Computed values

## HgY in Pm-3m
LDA results
density of states N(E) averaged over approximately EF ± 0.2 eV: 1.101 states/eV per atom
Fermi-surface average of vF: 3.417 10⁵ m/s
Voigt–Reuss–Hill shear modulus: 27.94 GPa
VRH Young's modulus: 75.14 GPa
elastic stiffness c11: 101.9 GPa
elastic stiffness c12: 70.07 GPa

## rhombohedral Sb in R-3m
PBEsol+D3(BJ) results
calculated band gap: 0.0 eV
observed: Sb (amorphous): band gap 0.1 eV

## Li4SiO4 in Cmcm
rigid-ion Morse (force field) results
remark: without LO-TO splitting
highest-frequency Γ mode without LO–TO splitting: 911 cm^-1

## CoNi2Ag3 in Cm
GGA-PBEsol results
average distance from the Ag site to its 14 nearest neighbors: 2.808 Å

## NaCuO2 in P4/mmm
r²SCAN results
theoretical density: 4.437 g/cm3
mean nearest-neighbour distance: 1.997 Å
lattice parameter along the a axis: 3.684 Å
cell length c: 3.269 Å
shortest Cu nearest-neighbor distance: 1.842 Å

## MgSc2O4 in Fd-3m
GGA-PBE results
volume per atom: 12 Å3/atom

## Ru2FeNi in C2/m
GGA-PBE results
density of states N(E) averaged over approximately EF ± 0.2 eV: 1.159 states/eV per atom
Fermi-surface average of vF: 3.500 10⁵ m/s
spin polarisation near the Fermi level: -3.69 %
maximum spin magnetic moment on a single atom: 2.047 Bohr magnetons

## Pb6C5Ge in P31m
r²SCAN results
density of states N(E) averaged over approximately EF ± 0.4 eV: 0.059 states/eV per atom

## ordered Sn0.5Si0.5 in F-43m, biaxially strained by -3% in the (111) plane
PBE+D3 results
volume per atom: 27 Å3/atom

## BiSb3Te6 in Pm, -1% [010] uniaxial strain
PBE+D3(BJ) results
maximum distance from Sb to its first-shell neighbors: 3.201 Å
mean transverse strain ε_trans: 0.333 %

## Ti3TaNb4Ru8 in P4mm, under 16 GPa pressure
GGA-PBE results
density of states N(E) averaged over approximately EF ± 0.4 eV: 0.742 states/eV per atom

## Zr2MoN3 in Immm
SevenNet-l3i5 (machine-learned potential) results
bulk elastic modulus: 257 GPa

## ordered Hf0.75Ti0.25N in Cmmm, biaxially strained by -1% in the (100) plane
GGA-PBE results
density of states N(E) averaged over approximately EF ± 0.2 eV: 0.361 states/eV per atom
total energy per atom referenced to zero strain: 3.868 meV atom⁻¹
mean in-plane normal stress in the tension-positive convention: -5.446 GPa

## KF in Fm-3m
GGA-PBEsol results
Voigt–Reuss–Hill shear modulus: 18.27 GPa
VRH Young's modulus: 46.45 GPa
elastic stiffness c11: 71.47 GPa
elastic stiffness c12: 15.08 GPa
elastic stiffness c44: 13.56 GPa
observed: shear modulus 16 GPa, Young's modulus 41 GPa, C11 65 GPa (rocksalt), C12 15.2 GPa (cubic, single crystal, 295 K), C44 12.5 GPa (cubic, single crystal, 298 K)

## LaLuSc2O6 in R3
MACE-MPA-0 (machine-learned potential) results
remark: without LO-TO splitting
highest-frequency Γ mode without LO–TO splitting: 581 cm^-1

## PdAg2Sn in Fm-3m
SevenNet-l3i5 (machine-learned potential) results
minimum optical phonon frequency ω_min at the Γ point (imaginary modes negative): 84.30 cm^-1

## MgSnAs2 in R3m
GGA-PBE results
lattice parameter along the a axis: 4.341 Å
cell length c: 21.07 Å
theoretical density: 4.242 g/cm3
mean nearest-neighbour distance: 2.615 Å
minimum distance from Sn to its nearest neighbors: 2.573 Å
maximum distance from Sn to its first-shell neighbors: 2.755 Å

## cubic perovskite SrNbO3 in Pm-3m
GGA-PBE results
volume per atom: 13 Å3/atom
observed: SrNbO3 (Pnma): volume 13.07 Å³/atom (diffraction)

## GaScO3 in R-3, in the GaAlO3 lattice
GGA-PBE results
mean nearest-neighbour distance: 1.887 Å
average distance from the Sc site to its 6 nearest neighbors: 2.037 Å

## ordered ZnS0.5Se0.5 in P3m1, biaxially strained by +3% in the (0001) plane
Stillinger-Weber (force field) results
total energy per atom referenced to zero strain: 15.56 meV atom⁻¹
mean in-plane normal stress in the tension-positive convention: 3.841 GPa

## Ta4MnS8 in P63/mmc
GGA-PBE results
lattice parameter along the a axis: 6.683 Å
cell length c: 12.48 Å
theoretical density: 7.121 g/cm3
mean nearest-neighbour distance: 2.481 Å
minimum distance from S to its nearest neighbors: 2.457 Å
maximum distance from S to its first-shell neighbors: 2.499 Å

## SbI3 in P63, -1.2% uniaxial strain along [11-20]
PET-OMat-S+D3(BJ) (machine-learned potential) results
volume per atom: 40 Å3/atom
observed: unstrained SbI3 (R-3): volume 42.20 Å³/atom (diffraction)

## wurtzite InP in P63mc
GGA-PBEsol results
volume per atom: 25 Å3/atom
observed: InP (F-43m): volume 25.41 Å³/atom (diffraction)

## rutile HfO2 in P42/mnm
rVV10 results
calculated smallest direct gap: 3.936 eV
observed: HfO2 (monoclinic, P21/c): smallest direct gap 5.61 eV (powder, 300 K, diffuse reflectance)